Sn6SiO8 (F-43m); HISS; bulk modulus B0 46 GPa
Cu3ZnAl2 (P4/mmm); r2SCAN; volume 12.7 Å³ per atom
ordered Hf0.5Ti0.5Se2 (P2/m), ε_biax = -1% in the (100) plane; r²SCAN+D3(BJ); volume 23.2 Å³ per atom
VCr2Rh9 (P-3m1); PET-OMat-S (machine-learned potential); lowest zone-centre optic mode frequency (negative when imaginary) 103.2 cm⁻¹
Zr5W (C2/m); PBEsol (remark: without LO-TO splitting); highest optical phonon frequency at Γ 198 cm⁻¹
Ba2PdCu (R3m); PBEsol (remark: without LO-TO splitting); highest optical phonon frequency at Γ 170 cm⁻¹
CaCuPtSi2 (I-4m2); PBEsol; lowest zone-centre optic mode frequency (negative when imaginary) 95.52 cm⁻¹
Zn3Se2Te (I-4m2); PET-OMat-S+D3(BJ) (machine-learned potential); second-order elastic constant C44 33.43 GPa; Poisson's ratio (Hill) 0.314; longitudinal acoustic velocity (polycrystalline average) 4.054 km/s; speed of sound (shear waves, polycrystal) 2.112 km/s; Debye temperature ΘD from the average sound velocity 242.3 K
In3GaP2Sb2 (R3m); PBEsol; bulk modulus B0 55 GPa
Ga4B3Sb7 (R3m); PBEsol; bulk modulus B0 66 GPa
Ti2Ge (I4/mcm); r²SCAN+SOC; formation enthalpy -0.62 eV atom⁻¹
SrCrF6 (P312); r2SCAN; net magnetization 0.25 μ_B/atom
Ti2IrN (R-3m); LDA; D(E) averaged from about 0.2 eV below to about 0.2 eV above EF 0.723 states/eV per atom; average electron speed at the Fermi level 3.653 10⁵ m/s
Yb4AgPt3Sb4 (P-43m); PBEsol (remark: doubtful); D(E) averaged from about 0.4 eV below to about 0.4 eV above EF 5.427 states/eV per atom
Cs2CaCd2Se4 (C2/m), ε_biax = -1% in the (010) plane; r2SCAN; energy relative to the unstrained structure 0.965 meV atom⁻¹; average in-plane stress (σxx + σyy)/2 (tensile > 0) -0.484 GPa
LiGaSe2 (P3m1); MS2; calculated VBM–CBM gap 0.34 eV; vs experiment: LiGaSe2 (Pna21): band gap = 3.57 eV
GeTiO4 (Cc), ε_biax = -1% in the (100) plane; r2SCAN; mass density 2.554 g cm⁻³; mean distance to the closest neighbouring atom 1.746 Å; shortest center-to-vertex distance in the O coordination polyhedron 1.734 Å; maximum distance from O to its first-shell neighbors 1.806 Å; εzz (z normal to the (100) plane) 1.127 %
TiS3 (Cmcm), ε_biax = +0.75% in the (010) plane; PET-MAD-S 1.6+D3(BJ) (machine-learned potential); volume 18.8 Å³ per atom; vs experiment: unstrained TiS3 (P21/m): volume = 18.12 Å³/atom (293 K, diffraction)
HfSn4S6Se4 (P3m1), +1.5% biaxial strain in the (0001) plane, other dimensions held; r²SCAN+D3(BJ) (remark: without LO-TO splitting); highest optical phonon frequency at Γ 340 cm⁻¹
Ag4SrAs2 (R-3m); MACE-MPA-0 (machine-learned potential); formation enthalpy -0.32 eV atom⁻¹
wurtzite BeS (P6_3mc), 4 GPa; HSE06; calculated VBM–CBM gap 4.52 eV; vs experiment: BeS (F-43m) at ambient pressure: band gap = 5.5 eV
CsLiS (P4/nmm); PBEsol (remark: without LO-TO splitting); highest optical phonon frequency at Γ 385 cm⁻¹
ordered GaAs0.5Sb0.5 (Cm); HSE06; volume 25.8 Å³ per atom
Cs2SrZn2S4 (C2/m); SevenNet-l3i5 (machine-learned potential); shear modulus (VRH average) 12.92 GPa; VRH Young's modulus 32.57 GPa; Poisson's ratio (Hill) 0.260; longitudinal acoustic velocity (polycrystalline average) 3.220 km/s; speed of sound (shear waves, polycrystal) 1.834 km/s; Debye temperature ΘD from the average sound velocity 196.6 K
MgScCu (Cmcm), lattice fixed to that of MgScPt; HSE06; calculated VBM–CBM gap 0.00 eV
KRuF6 (P312); r²SCAN+SOC; highest spin moment of any atom 2.185 μ_B; largest magnitude of the atomic orbital moment μL 0.031 μ_B
Ga5AlAs6 (C222); r2SCAN; harmonic mean of the directional hole effective masses 0.146 mₑ
Bi2Te2O7 (C2/m), +1% [100] uniaxial strain; HSE06; calculated direct band gap 4.200 eV
ordered Hf0.25Zr0.75B (Cm); MACE-MPA-0 (machine-learned potential); speed of sound (shear waves, polycrystal) 3.650 km/s; Debye temperature ΘD from the average sound velocity 506.9 K
Bi2O2Se (I4/mmm), +3% biaxial strain in the (100) plane, other dimensions held; HSE06 (remark: without LO-TO splitting); highest optical phonon frequency at Γ 412 cm⁻¹
YLaAl2O6 (R-3); PBEsol; lowest zone-centre optic mode frequency (negative when imaginary) 116.9 cm⁻¹; mean electronic dielectric constant ε∞ 3.619; directionally averaged long-wavelength refractive index 1.903; ne − no 0.054
CsRbLi2Hg2Te4 (Cmm2); r2SCAN (remark: without LO-TO splitting); highest optical phonon frequency at Γ 312 cm⁻¹